Computed values

Compound & Space group & System & Method & Result & experiment \\
\hline
InNa$_{3}$I$_{2}$Cl$_{4}$ & P-1 & biaxial ε$_{∥}$ = +2%, (001) plane & HSE06 & lattice parameter a 7.392 angstrom; unit cell dimension b 7.448 angstrom; unit-cell edge length c 7.360 angstrom; mass per unit volume 3.125 g/cm3; mean nearest-neighbour distance 2.715 angstrom; shortest Cl–neighbor distance in the first coordination shell 2.577 angstrom & - \\
AlInScN$_{3}$ & P3m1 & - & r2SCAN & lattice parameter a 3.129 angstrom; unit-cell edge length c 7.645 angstrom; mass per unit volume 5.860 g/cm3; mean nearest-neighbour distance 2.178 angstrom; shortest In–neighbor distance in the first coordination shell 2.277 angstrom; d$_{max}$ from In to its first coordination shell 2.311 angstrom & - \\
ordered GaP$_{0.5}$Sb$_{0.5}$ & R3m & - & r2SCAN & lattice parameter a 4.101 angstrom; unit-cell edge length c 40.22 angstrom; mass per unit volume 4.968 g/cm3; mean nearest-neighbour distance 2.453 angstrom; shortest Sb–neighbor distance in the first coordination shell 2.570 angstrom; d$_{max}$ from Sb to its first coordination shell 2.655 angstrom & - \\
ordered In$_{0.25}$Al$_{0.75}$Sb & Pmm2 & uniaxial strain ∥ [100]: -0.8% & r2SCAN & lattice parameter a 4.397 angstrom; unit cell dimension b 8.872 angstrom; unit-cell edge length c 6.284 angstrom; mass per unit volume 4.625 g/cm3; mean nearest-neighbour distance 2.689 angstrom; shortest Al–neighbor distance in the first coordination shell 2.666 angstrom & - \\
MoNb$_{5}$C$_{3}$N$_{3}$ & P3m1 & - & r2SCAN & lattice parameter a 3.003 angstrom; unit-cell edge length c 16.52 angstrom; mass per unit volume 8.218 g/cm3; mean nearest-neighbour distance 2.195 angstrom & - \\
InGeTe$_{3}$ & R-3 & - & r²SCAN+D3(BJ) & lattice parameter a 7.144 angstrom; unit-cell edge length c 21.62 angstrom; mass per unit volume 5.945 g/cm3; mean nearest-neighbour distance 2.629 angstrom; mean nearest-neighbour (NN) distance of germanium for a coordination number of 4 2.534 angstrom & a = 7.086, c = 21.206 Å (single crystal, 293 K, single-crystal X-ray diffraction) \\
InCoSc$_{2}$ & P4/mmm & - & r2SCAN & lattice parameter a 3.278 angstrom; unit-cell edge length c 7.105 angstrom; mass per unit volume 5.737 g/cm3; mean nearest-neighbour distance 2.846 angstrom; shortest Sc–neighbor distance in the first coordination shell 2.764 angstrom; d$_{max}$ from Sc to its first coordination shell 3.278 angstrom & - \\
AgCo$_{2}$Ti$_{3}$ & P4/mmm & - & r2SCAN & lattice parameter a 2.934 angstrom; unit-cell edge length c 10.19 angstrom; mass per unit volume 6.987 g/cm3; mean nearest-neighbour distance 2.627 angstrom; mean nearest-neighbour (NN) distance of silver for a coordination number of 14 3.023 angstrom & - \\
NaLiTa2S4 & P-3m1 & - & HSE06 & lattice parameter a 3.352 angstrom; unit-cell edge length c 13.56 angstrom; mass per unit volume 6.542 g/cm3; mean nearest-neighbour distance 2.531 angstrom & - \\
monoclinic hafnium dioxide & - & uniaxial strain ∥ [001]: +1% & r2SCAN & lattice parameter a 5.093 angstrom; unit cell dimension b 5.138 angstrom; unit-cell edge length c 5.322 angstrom; mass per unit volume 10.18 g/cm3; mean nearest-neighbour distance 2.063 angstrom; shortest O–neighbor distance in the first coordination shell 2.029 angstrom & HfO2 (P21/c): a = 5.116, b = 5.172, c = 5.295 Å (on the paper's own axes); unstrained HfO2 (monoclinic, baddeleyite type, P21/c): density 10.108 g/cm³ (298 K, X-ray density) \\
MgSnP2O8 & C2/m & -0.5% biaxial strain in the (100) plane & r2SCAN & lattice parameter a 7.942 angstrom; unit cell dimension b 5.239 angstrom; unit-cell edge length c 6.525 angstrom; mass per unit volume 4.074 g/cm3; mean nearest-neighbour distance 1.606 angstrom; shortest Mg–neighbor distance in the first coordination shell 1.965 angstrom & - \\
RaB$_{2}$H$_{6}$ & R3m & - & r2SCAN & lattice parameter a 5.087 angstrom; unit-cell edge length c 14.41 angstrom; mass per unit volume 3.912 g/cm3; mean nearest-neighbour distance 1.414 angstrom & - \\
AgInSn & Ima2 & - & PBEsol & lattice parameter a 5.727 angstrom; unit cell dimension b 6.845 angstrom; unit-cell edge length c 6.813 angstrom; mass per unit volume 8.490 g/cm3; mean nearest-neighbour distance 2.918 angstrom & - \\
WVP$_{2}$ & P-3m1 & - & r2SCAN & lattice parameter a 3.173 angstrom; unit-cell edge length c 6.330 angstrom; mass per unit volume 8.927 g/cm3; mean nearest-neighbour distance 2.402 angstrom; mean nearest-neighbour (NN) distance of tungsten for a coordination number of 6 2.460 angstrom & - \\
ordered Ta$_{5}$Mo$_{0.5}$W$_{0.5}$ & C2/m & - & r2SCAN & lattice parameter a 5.710 angstrom; unit cell dimension b 9.223 angstrom; unit-cell edge length c 8.504 angstrom; mass per unit volume 16.42 g/cm3; mean nearest-neighbour distance 2.800 angstrom; lattice parameter β (conventional cell) 109.4 degrees & - \\
Fe$_{3}$Co$_{2}$ & C2/m & biaxial ε$_{∥}$ = +1.2%, (001) plane & r2SCAN & lattice parameter a 11.84 angstrom; unit cell dimension b 4.055 angstrom; unit-cell edge length c 2.447 angstrom; mass per unit volume 8.159 g/cm3; mean nearest-neighbour distance 2.447 angstrom; shortest Fe–neighbor distance in the first coordination shell 2.447 angstrom & - \\